Calculated properties

GeTe [P3m1]
functional: LDA
volume: 28.3 Å^3/atom
expt.: GeTe (Fm-3m): volume = 27.27 Å³/atom (diffraction)

SbScS2Te [Cm]
functional: r2SCAN+D3(BJ)
average distance from S to its 3 nearest neighbors: 2.594 angstrom

orthorhombic TiAlMoNi [Cmm2, orthorhombic]
functional: EAM (force field)
remark: doubtful: the cell is unstable against strain in DFT
G_VRH: 38.47 GPa
VRH-averaged elastic modulus E: 103.9 GPa
Poisson's ratio ν_H in the Hill approximation: 0.350
longitudinal acoustic velocity (polycrystalline average): 5.211 km/s
polycrystalline transverse sound velocity: 2.500 km/s
Θ_D (elastic): 335.8 K

B19 MoIr [Pmma, orthorhombic], uniaxially strained by -1% along [001]
functional: r2SCAN+SOC
near-Fermi-level density of states (DOS, window half-width ≈ 0.2 eV): 0.663 states/eV per atom
average Fermi velocity: 5.560 10⁵ m/s
strain energy E_s: 2.395 meV/atom
axial stress under uniaxial loading (tensile positive): -4.995 GPa

trigonal HgZn₂Te₃ [P3m1, trigonal], strained +2.4% in shear between [1-100] and [11-20]
functional: r2SCAN
remark: without LO-TO splitting
maximum zone-center phonon frequency (no LO-TO splitting): 184 cm⁻¹

rhombohedral ScAsO₃ [R3m, rhombohedral]
functional: PBEsol
remark: without LO-TO splitting
maximum zone-center phonon frequency (no LO-TO splitting): 732 cm⁻¹

rock-salt gallium(III) nitride, (110) plane strained biaxially by +1.5%
functional: HSE06
ρ_calc: 7.285 g/cm³
average nearest-neighbor distance: 2.114 angstrom
shortest N–X distance (X in the first shell): 2.114 angstrom
distance from N to its farthest first-shell neighbor: 2.136 angstrom
strain along the (110) plane normal: -0.620 %
expt.: unstrained GaN (wurtzite, P63mc): density = 6.09 g/cm³ (300 K)

tetragonal Mg₃Ir₂Ag [P4/mmm, tetragonal]
functional: BEEF-vdW
formation enthalpy: -0.30 eV/atom

tetragonal Ti₄IrAg [P4/mmm, tetragonal], pressurized to 4 GPa
functional: PBEsol
computed band gap E_g: 0.00 eV

tetragonal Hg₅AuCu₂ [I4/mmm, tetragonal]
functional: MACE-MPA-0 (machine-learned potential)
G_VRH: 4.83 GPa
VRH-averaged elastic modulus E: 14.16 GPa
ω_max(Γ) of the simulation cell: 128.4 cm⁻¹
Poisson's ratio ν_H in the Hill approximation: 0.467
longitudinal acoustic velocity (polycrystalline average): 2.344 km/s
polycrystalline transverse sound velocity: 0.587 km/s

orthorhombic MgHg₂Se₂Te [Imm2, orthorhombic]
functional: HSE06
computed lowest direct bandgap: 0.833 eV

orthorhombic ordered Ta₃Te₁.₅S₀.₅ [Amm2, orthorhombic], uniaxially strained by -2% along [010]
functional: rVV10
lowest zone-center optical phonon frequency (negative if imaginary): 43.73 cm⁻¹

orthorhombic TiNbMg [Imm2, orthorhombic]
functional: r2SCAN
computed band gap E_g: 0.00 eV

monoclinic InGa₂BSb₃P [Cm, monoclinic], (010) plane strained biaxially by +2%
functional: SOGGA
computed band gap E_g: 0.00 eV

trigonal Mo₃S₄Se₂ [P3m1, trigonal]
functional: r2SCAN
remark: doubtful: it includes the strain energy of another functional's geometry
formation enthalpy: -0.63 eV/atom

trigonal Zn₂Hg₂SeTe₃ [P3m1, trigonal], under biaxial strain of -2.4% in the (10-10) plane, other dimensions fixed
functional: PBEsol
lowest zone-center optical phonon frequency (negative if imaginary): 14.51 cm⁻¹